DFT results

DFT (r2SCAN) run on hexagonal perovskite barium nickelate finished: volume = 13.2 Å³ per atom [experiment: volume = 13.20 Å³/atom (diffraction)]